When a neutral Si antisite on the Ge site in GeSi2 (space group I41/amd) (supercell of 30 atoms, under germanium-rich conditions) is calculated with PBEsol, the E_f is -0.04 eV. We ran r2SCAN on the (10-10) surface plane of Ca4Zn3Sn (space group R-3m) (4.5 Å thick film) and found that its work function Φ is 2.71 eV. We ran r2SCAN on Sr2CuAsO (space group P21/m) and found that its heat of formation is -1.64 eV atom⁻¹. When substitutional Cd on the Sc site (site 2 of 2) in Sc2PbHfO6 (space group R3) (site fraction 1/8) is calculated with HSE06, the theoretical max. energy gap near EF is 2.898 eV, the theoretical ε(lowest unoccupied) − ε(highest occupied) is 0.929 eV, the net spin magnetisation per cell is 1 μ_B and the largest local magnetic moment (spin contribution) is 0.181 μ_B. When substitutional Fe on the Co site in Pb2CoWO6 (space group C2/m) (site fraction 1/4) is calculated with r2SCAN (remark: not the ground state), the cell length a is 9.699 Å, the b lattice parameter is 5.646 Å, the length of lattice vector c is 5.718 Å, the mean distance between the dopant and its 6 nearest neighbours is 2.090 Å and the ΔV/V (per-atom volumes) is 0.161 %. We ran LDA on the (100) surface plane of ordered Hf0.5Ti0.5N (space group C2/m) (9.3 Å thick film) (remark: doubtful: it includes the strain energy of another functional's geometry) and found that its E_surf is 3.24 J/m². We ran LDA on GaTe (space group R-3m) (remark: doubtful: the gap is so narrow that the bands may be crossed or inverted) and found that its theoretical bandgap is 0.13 eV. In experiments on GaTe (layered, C2/m), the band gap is 1.66 eV (300 K). When the (10-10) surface plane of Zr3FeAl3Si2 (space group P-62m) (11.4 Å thick film) is calculated with HSE06, the work function Φ is 3.56 eV. When a neutral F vacancy (4-fold site) in RbLi2F3 (space group I4/mmm) (30-atom cell) is calculated with mBEEF, the net spin magnetisation per cell is 1 μ_B and the largest local magnetic moment (spin contribution) is 0.015 μ_B. We ran MACE-MPA-0 (machine-learned potential) on Cd4ZnSe2Te3 (space group Imm2) and found that its heat of formation is -0.54 eV atom⁻¹. When Y2Sc3In3N8 (space group P-4m2) is calculated with HSE06, the theoretical max. energy gap near EF is 1.238 eV and the theoretical ε(lowest unoccupied) − ε(highest occupied) is 1.238 eV. We ran M08-HX on Nb2Se9 (space group C2/c) and found that its theoretical max. energy gap near EF is 3.763 eV and its theoretical ε(lowest unoccupied) − ε(highest occupied) is 3.763 eV. We ran optB86b-vdW on a neutral Se vacancy (site 6 of 7) in InGa7TeSe7 (space group P3m1) (vs. pure elements, 48 atoms/cell) (remark: doubtful: it includes the strain energy of another functional's geometry) and found that its E_f is 3.03 eV. When NbPtGe (space group Pnma) is calculated with r2SCAN, the cell length a is 6.524 Å, the b lattice parameter is 3.903 Å, the length of lattice vector c is 7.553 Å, the density ρ is 12.45 g/cm³, the mean NN distance is 2.526 Å and the separation of the closest pair of atoms is 2.440 Å. As measured, it has a = 6.447, b = 3.927, c = 7.502 Å (powder XRD, on the paper's own axes). We ran HSE06 on YGe2NbO6 (space group Amm2) and found that its theoretical bandgap is 4.07 eV. We ran r2SCAN on Bi3TeSe3 (space group P21/m) and found that its volume per atom is 33.0 Å³/atom. When FrYO2 (space group P63/mmc) is calculated with r2SCAN, the heat of formation is -2.80 eV atom⁻¹. When the (100) surface plane of BaMgBiH (space group P4/nmm) (4.7 Å thick film) is calculated with LDA, the theoretical smallest direct gap is 1.165 eV. We ran r2SCAN on substitutional F on the O site (site 2 of 4) in Sc2ZnO4 (space group R3m) (site fraction 1/16) and found that its substitution energy E_sub is 1.66 eV. We ran r2SCAN+D3(BJ) on a 2D slab of CdAt2 (space group P-3m1) (1 ML) and found that its EA is 3.69 eV. When a neutral Al vacancy in V6Al2C (space group Immm) (36-atom cell) is calculated with r2SCAN, the DOS within ~0.4 eV of EF is 0.719 states/eV per atom. We ran PBEsol on Pt substituting for Zn in chalcopyrite ZnSnAs2 (space group I-42d) (1 in 8) and found that its theoretical ε(lowest unoccupied) − ε(highest occupied) is 0.000 eV. We ran PBEsol on a neutral Si vacancy (site 4 of 4) in ordered Sn0.0625Si0.4375Ge0.5 (space group Amm2) (vs. pure elements, 32 atoms/cell) and found that its E_f is 2.09 eV. When Al2In2PAsSb2 (space group Amm2) is calculated with HSE06, the hole effective mass (harmonic mean over directions) is 0.166 mₑ and the mixing energy relative to Al4PAsSb2 and In4PAsSb2 in the Amm2 structure is 10.86 meV atom⁻¹. When the (100) surface of Cu8In (space group I4/mmm) (11.6 Å film) is calculated with r2SCAN+D3(BJ), the work function Φ is 4.40 eV. When Hf2Zr2CN (space group Cmmm) is calculated with SG4, the DOS within ~0.4 eV of EF is 0.539 states/eV per atom. When the (001) surface of FePt2Ni6 (space group C2/m) (14.4 Å film) is calculated with HSE06 (remark: doubtful: the cells may be in different spin or electronic states, so their differences needn't come from the stated change), the DOS within ~0.2 eV of EF is 0.215 states/eV per atom, the spin polarization around the Fermi energy is 11.77 % and the largest local magnetic moment (spin contribution) is 3.418 μ_B. When a neutral Nb antisite on the Ti site (site 3 of 3) in Zr2Ti3NbN6 (space group P3m1) (vs. pure elements, 48 atoms/cell) is calculated with r2SCAN, the E_f is 1.35 eV. When ordered HfAs0.5P0.5 (space group R-3m) is calculated with MACE-MPA-0 (machine-learned potential), the lowest optical phonon frequency at Γ (imaginary shown as negative) is 77.12 cm-1. We ran PBEsol on a (0001) film of CaAu3Zn3 (about 10 Å thick (on the ordered crystal's own axes), with Sr for the outermost Ca) and found that its mean NN distance is 2.604 Å, its thickness between the outermost atoms is 9.727 Å and its shortest interatomic distance between a substituted site and the remainder of the film is 2.989 Å. When MnRh2Al (space group Fm-3m) is calculated with HSE06, the theoretical bandgap is 0.00 eV. We ran r2SCAN on the (10-10) surface of Y3RhIn2Al3 (space group P-62m) (6.2 Å film) and found that its mean NN distance is 2.751 Å, its slab thickness between the outermost nuclei is 4.795 Å and its separation of the closest pair of atoms is 2.645 Å.